## MgPdGa (space group Pnma)
GAM results
remark: doubtful: it includes the strain energy of another functional's geometry
formation energy per atom: -0.44 eV/atom

## Fe8Si (space group I4/mmm), (101) surface, 6.2 Å film
HSE06 results
work function Φ: 3.97 eV

## IrCo4Al5(110) slab (space group P4/mmm), 8.1 Å thin film
LDA results
remark: doubtful: it includes the strain energy of another functional's geometry
surface energy per unit area: 2.59 J/m2

## BaLaNSe (space group Pca2_1)
HSE06 results
theoretical energy gap: 2.18 eV

## NiVO4(110) slab (space group C2/c), 13.6 Å thin film
r²SCAN+rVV10 results
remark: doubtful: it includes the strain energy of another functional's geometry
surface energy per unit area: 0.92 J/m2

## Ca2Pd3Sb4 (space group I4/mmm), neutral Sb vacancy (next to 2 Pd), 36-atom cell
r2SCAN results
greatest distance moved by any host atom: 0.146 Å

## BaMnP (space group P4/nmm)
SevenNet-l3i5 (machine-learned potential) results
remark: doubtful: it relaxed to a cell whose proportions differ from the given one's by over 8%; without LO-TO splitting
highest optical phonon frequency at Γ: 357 cm^-1

## MgCu2P2O8 (space group P1), neutral phosphorus interstitial (P_i), supercell of 26 atoms
r²SCAN+D4 results
remark: doubtful: the moment doesn't fit the electron count, so bands are partly filled on this k-mesh
total magnetization of the cell: 1.592 Bohr magnetons
largest local magnetic moment (spin contribution): 0.517 Bohr magnetons

## Sr2CdO3(10-10) slab (space group P-3m1), 9.2 Å thin film
r2SCAN results
theoretical energy gap: 1.87 eV

## Sc2S2Se(100) slab (space group Immm), 14.9 Å thin film
HSE06 results
electron affinity χ: 3.58 eV

## ZrTi4S10 (space group P-3m1), phosphorus atom occupying a sulfur lattice site (P_S) (site 3 of 5), site fraction 1/30
r²SCAN+D3(BJ) results
lattice parameter a: 3.467 Å
c: 28.25 Å
average distance from the impurity site to the 3 nearest atoms: 2.444 Å
ΔV/V (per-atom volumes): -1.000 %

## PtSnSe(100) slab (space group Pca2_1), 12.5 Å thin film
HSE06 results
theoretical direct band gap: 0.247 eV

## Co2Ge (space group P4/nmm), neutral B interstitial, 24-atom cell, Co-rich
PET-OMat-S (machine-learned potential) results
E_f: 0.42 eV

## 2H-BaNiO3 (space group P63/mmc), Na substituting for Ba, 1 in 6
PBEsol results
ΔE_sub: 4.62 eV

## MnCuGa(10-10) slab (space group P-62m), 14.1 Å thin film
PBEsol results
near-Fermi-level density of states (DOS, window half-width ≈ 0.2 eV): 0.606 states/eV per atom
near-E_F spin polarization: -41.96 %
largest local magnetic moment (spin contribution): 3.461 Bohr magnetons

## CaAgCuSi2, (100) film, about 8 Å thick
r2SCAN results
near-Fermi-level density of states (DOS, window half-width ≈ 0.2 eV): 0.325 states/eV per atom

## Sr4RhAg2(110) slab (space group C2/m), 13.2 Å thin film
r²SCAN+rVV10 results
near-Fermi-level density of states (DOS, window half-width ≈ 0.2 eV): 0.639 states/eV per atom

## Ni3Au2In2(0001) slab (space group R-3m), 20.0 Å thin film
HSEsol results
theoretical energy gap: 0.00 eV

## Ta4FeZn (space group P4/mcc)
PBEsol results
elastic stiffness c33: 309.8 GPa
elastic stiffness c44: 89.06 GPa
isotropic Poisson ratio (VRH): 0.326
longitudinal sound speed in the polycrystalline material: 4.588 km/s
transverse wave speed c_T in a polycrystalline solid: 2.333 km/s
θ_D from elastic constants: 309.8 K

## CsLiCu2Br4 (space group I222)
PBEsol results
formation energy per atom: -1.05 eV/atom

## RhAu2Zn3 (space group P4/mmm), neutral zinc on the gold site (Zn_Au), supercell of 24 atoms
TASK results
near-Fermi-level density of states (DOS, window half-width ≈ 0.4 eV): 0.245 states/eV per atom

## Ru4Ir4Ni(001) slab (space group I4/mmm), 3.8 Å thin film
r2SCAN results
near-Fermi-level density of states (DOS, window half-width ≈ 0.2 eV): 1.777 states/eV per atom

## TiMoCN (space group P3)
optPBE-vdW results
near-Fermi-level density of states (DOS, window half-width ≈ 0.4 eV): 0.415 states/eV per atom

## CrCu7 (space group Fm-3m)
PBEsol+DMFT results
largest screened d-shell local moment in the paramagnetic phase: 4.022 Bohr magnetons
largest instantaneous d-shell magnetic moment: 4.148 Bohr magnetons

## AlSb (space group P4_2/mnm)
PBEsol results
V/N: 30.7 Å³ per atom
experiment: AlSb (F-43m): volume 28.86 Å³/atom (diffraction)

## Cu2SiS3 (space group Imm2)
PBEsol results
remark: without LO-TO splitting
highest optical phonon frequency at Γ: 546 cm^-1

## HfTaS2Se2 (space group P2/m)
vdW-DF3-opt2 results
near-Fermi-level density of states (DOS, window half-width ≈ 0.4 eV): 0.384 states/eV per atom

## KTlCu2Cl4 (space group I222)
PBEsol results
remark: without LO-TO splitting
highest optical phonon frequency at Γ: 388 cm^-1

## Cs2TcBr6 (space group Fm-3m)
optB88-vdW results
near-Fermi-level density of states (DOS, window half-width ≈ 0.2 eV): 1.498 states/eV per atom

## Sn2MnTe4 (space group C2/m), (110) surface, 11.7 Å film
LDA results
near-Fermi-level density of states (DOS, window half-width ≈ 0.2 eV): 0.435 states/eV per atom
near-E_F spin polarization: 17.03 %
largest local magnetic moment (spin contribution): 3.574 Bohr magnetons

## GaBAl3N5 (space group Cm)
PBEsol results
V/N: 9.7 Å³ per atom

## MgSc2SnO6 (space group P-3m1), (10-10) surface, 5.8 Å film
rigid-ion Morse (force field) results
surface energy per unit area: 0.94 J/m2